PET-OMat-S (machine-learned potential) predicts that Ti$_3$CuAl$_2$ (P3m1, #156) has a volume of 16.2 Å^3/atom. PBEsol predicts that Si2Sn (P4/nmm) has a D$_{calc}$ of 4.112 g/cm3, an avg. NN distance r$_{NN}$ of 2.498 Å, a unit-cell parameter a of 4.187 Å, a length of lattice vector c of 8.059 Å and a mean first-shell distance at the Si site of 3.151 Å. HISS predicts that ZrTiMoN$_3$ (P312, #149) has an electronic DOS in a window of about ±0.4 eV centered on the Fermi energy of 0.268 states/eV per atom. HSE06 gives RuZn2 (P4/mmm) (remark: without LO-TO splitting) a highest-frequency Γ mode without LO–TO splitting of 268 cm⁻¹. AM05 predicts that Ba$_3$Zn (P4/mmm, #123) has an electronic DOS in a window of about ±0.4 eV centered on the Fermi energy of 1.254 states/eV per atom. PBEsol gives β-Sn (I41/amd) (-3.6% uniaxial strain along [100], other dimensions held) a calculated energy gap of 0.00 eV. When unstrained Sn (I41/amd) is measured, the band gap is 0 eV (a metal, no gap). SevenNet-l3i5+D3(BJ) (machine-learned potential) gives K2TaBiO6 (Fm-3m) a bulk modulus B$_0$ of 143 GPa. OFR2 predicts that NiCuIn$_4$ (P4/mmm, #123) has a ΔE$_f$ of -0.14 eV atom⁻¹. PBEsol predicts that CaPbF6 (R-3) (remark: doubtful: two programs disagree under PBEsol) has a volume of 18.5 Å^3/atom. r²SCAN gives Na2YBiTe3Se (Pm) a ΔE$_f$ of -1.19 eV atom⁻¹. PBEsol predicts that RbY$_2$TlS$_4$ (P$\bar{6}$m2, #187) has a Debye temperature derived from elastic moduli of 269.0 K. r²SCAN gives Ba$_4$N$_2$HI (R$\bar{3}$m, #166) a volume of 27.9 Å^3/atom. LDA predicts that C15 NbCr$_2$ (+1.5% biaxial strain in the (001) plane) has a lowest zone-centre optic mode frequency (negative when imaginary) of 191.8 cm⁻¹. HSE06 predicts that Mg$_2$Zn$_2$S$_3$Te (P3m1, #156) (remark: without LO-TO splitting) has a highest-frequency Γ mode without LO–TO splitting of 400 cm⁻¹. LDA predicts that rutile TiO$_2$ (P4$_2$/mnm, #136) (+1.8% shear strain between [110] and [001]) has a calculated energy gap of 1.76 eV. In experiments on unstrained TiO2 (rutile, P42/mnm), the band gap is 3.0 eV (bulk). HISS predicts that Ta$_2$Si (P$\bar{3}$m1, #164) (-3% biaxial strain in the (10-10) plane) has a calculated energy gap of 0.00 eV. As measured, unstrained Ta2Si (I4/mcm) has a band gap of 0 eV (metallic, no gap).